PtSb2 in Pnnm was studied in PET-OMAD-S (machine-learned potential), where its cell volume per atom equals 23.4 Å³/atom. Measurements on PtSb2 (Pa-3) find a volume of 22.28 Å³/atom (diffraction).
Within HSE06, PbRb2Cl6 in P-3m1 (constrained to the Cs2PbCl6 lattice) is found to have a lowest Γ-point phonon frequency excluding acoustic modes (imaginary reported as negative) of -27.20 cm-1.
Within PBEsol, AlRh2Ba2 in R-3m is found to have a DOS within ~0.2 eV of EF of 0.794 states/eV per atom, a second-order elastic constant C11 of 61.38 GPa, a second-order elastic constant C12 of 9.63 GPa, a second-order elastic constant C13 of 0.74 GPa, a second-order elastic constant C33 of 16.28 GPa and a second-order elastic constant C44 of -3.12 GPa.
Within PBEsol, SnCuAg2 in Pmmm is found to have a lowest Γ-point phonon frequency excluding acoustic modes (imaginary reported as negative) of 74.04 cm-1.
NaRb2P in P6_3/mmc was studied in DD-RSH-CAM, where its calculated Eg (direct) equals 1.158 eV.
AuRh2Ge in P4/mmm (constrained to the Rh2CuGe lattice) was studied in HSE06, where its DOS within ~0.2 eV of EF equals 0.292 states/eV per atom and its average band velocity magnitude at EF equals 4.969 10⁵ m/s.
Within r2SCAN, ScZn2Sb in I4/mmm (on the lattice of ScAu2Sb) is found to have a ρλ perpendicular to the c-axis of 10.38 10⁻¹⁶ Ω m² and a ρ × λ parallel to the c axis of 7.580 10⁻¹⁶ Ω m².
Within PBEsol, ZnMnIn2F6 in Fm-3m (biaxially strained by +2% in the (110) plane) (remark: without LO-TO splitting) is found to have a maximum zone-center phonon frequency (no LO-TO splitting) of 443 cm-1.
Within PET-OMat-S (machine-learned potential), Sc4Sb2AsTe in Cmmm (constrained to the Sc4Bi2AsTe lattice) is found to have a lowest Γ-point phonon frequency excluding acoustic modes (imaginary reported as negative) of 70.46 cm-1.
Within HSE06, Rh4S3OCl4 in P3m1 (remark: doubtful) is found to have an effective mass of electrons of 1.41 m_e.
Within PET-OMAD-S (machine-learned potential), Ti2Hf2AsSb in I4mm is found to have a cell volume per atom of 18.3 Å³/atom.
MoSrO4 in P2_1/m was studied in r²SCAN+rVV10 (remark: doubtful: it includes the strain energy of another functional's geometry), where its formation enthalpy equals -2.75 eV/atom. Experimentally, MoSrO4 (I41/a) has a formation enthalpy of -370.3 kcal/mol (298 K).
MoCa3O6 in C2/m was studied in r2SCAN, where its effective mass of electrons equals 1.24 m_e.
ZnCaC2N4 in R-3m (1/1 superlattice) was studied in PBEsol, where its formation enthalpy equals -0.45 eV/atom.
Within PET-OMat-S (machine-learned potential), In2Cu4TiZr in P4/mmm is found to have a second-order elastic constant C44 of 71.05 GPa, a Poisson's ratio (Voigt–Reuss–Hill average) of 0.319, a polycrystalline longitudinal sound velocity of 4.667 km/s, an isotropic aggregate VS of 2.407 km/s and a Debye temperature (elastic) of 318.6 K.
Within HSE06, InCuHf2 in P4/mmm is found to have a calculated bandgap of 0.00 eV.
MoV2TiN4 in P3m1 was studied in PBEsol, where its cell volume per atom equals 9.0 Å³/atom.
Within r2SCAN, In2YCsI4Br2 in P1 (+1% [001] uniaxial strain) (remark: doubtful: the differences between the cells may be largely numerical noise or rounding) is found to have a calculated bandgap of 2.88 eV.
Li4Se3S in P3m1 (under +1.8% shear between [0001] and [11-20]) was studied in HSE06, where its average distance from each atom to its closest neighbor equals 2.499 Å, its shortest Li–X distance (X in the first shell) equals 2.549 Å and its distance from lithium to the furthest atom in its first coordination sphere equals 2.785 Å.
Bi4CdSb4Se in R3m (constrained to the CdIn4Sb4Se lattice) was studied in HSE06, where its calculated bandgap equals 0.00 eV.
Within r2SCAN, AuLi2PSe4 in I-42m is found to have a cell volume per atom of 23.0 Å³/atom.
Within HSE06, KSbF6 in Fm-3m is found to have a calculated Eg (direct) of 7.896 eV.
Within rev-vdW-DF2, TaNbCSn in P-3m1 is found to have a DOS within ~0.2 eV of EF of 0.408 states/eV per atom.
Within HSE06, cubic InP in F-43m is found to have a calculated bandgap of 1.39 eV. In experiments on InP (F-43m), the band gap is 1.34 eV (zinc blende, 300 K).
Within r2SCAN, AlIn3P3Sb in Cm (constrained to the Ga3AlP3Sb lattice) (remark: without LO-TO splitting) is found to have a maximum zone-center phonon frequency (no LO-TO splitting) of 513 cm-1.
Within LC-ωPBE, CsRbCu4V2S8 in Pm is found to have an incompressibility of 23 GPa.
Within HSE06, MgTaNi2 in P4/mmm (remark: doubtful: it includes the strain energy of another functional's geometry) is found to have a formation enthalpy of -0.18 eV/atom.
TiGe in P2_1/m was studied in PET-MAD-S 1.6 (machine-learned potential), where its cell volume per atom equals 16.1 Å³/atom.
CuAg2SbTe4 in I-42m (-1% [100] uniaxial strain) was studied in r2SCAN, where its DOS within ~0.2 eV of EF equals 0.355 states/eV per atom, its strain energy equals 0.231 meV/atom and its uniaxial normal stress (compression negative) equals -0.231 GPa.
BSiPN4 in R3 was studied in MS0, where its effective mass of electrons equals 1.61 m_e.
Within MACE-MPA-0 (machine-learned potential), Cu3K2RbAs2 in R-3m is found to have a formation enthalpy of -0.31 eV/atom.
Within r2SCAN, CdLiCsO2 in C2/m is found to have an effective mass of electrons of 0.36 m_e.